Simulation summary

With GGA-PBEsol, we obtain for C2 Ga1 V1 (space group P3m1, no. 156) a DOS near EF (about ±0.4 eV) of 0.379 states/eV per atom.
With PBE0, we obtain for a neutral Al antisite on the Ga site in Al1 Ga1 In2 N4 (space group P3m1, no. 156) (32-atom cell) a computed largest energy gap near the Fermi level of 2.416 eV and a computed HOMO-LUMO gap of 2.416 eV.
With r²SCAN, we obtain for a (311) slab of antifluorite magnesium germanide (17.3 Å film) an ionization potential of 3.81 eV.
Calculations on the (110) surface of B2 IrAl (space group Pm-3m) (14.8 Å film) with GGA-PBEsol yield an E_surf of 2.00 J/m².
With GGA-PBE, we obtain for a (0001) slab of β-germanium nitride (7.8 Å film) an average nearest-neighbor distance of 1.825 angstrom, a slab thickness between the outermost nuclei of 6.943 angstrom and a shortest nearest-neighbor distance of 1.757 angstrom.
Experiment gives As2 Fe2 Rb1 (I4/mmm) a = 3.871, c = 14.464 Å (tetragonal ThCr2Si2 type, 300 K, powder X-ray diffraction). Calculations on As2 Fe2 Rb1 (space group I4/mmm, no. 139) with GGA-PBEsol yield a lattice constant a of 3.694 angstrom, a c lattice constant of 14.51 angstrom, a D_calc of 5.819 g/cm3, an average nearest-neighbor distance of 2.536 angstrom and a shortest nearest-neighbor distance of 2.310 angstrom.
With HSE, we obtain for a sheet of Ga1 In1 S2 (space group R3m, no. 160) (2 layers) a computed band gap of 2.38 eV.
With GGA-PBEsol, we obtain for a (11-20) slab of Al1 In1 N2 (space group P3m1, no. 156) (6.6 Å film) a conduction band minimum below the vacuum level of 4.32 eV.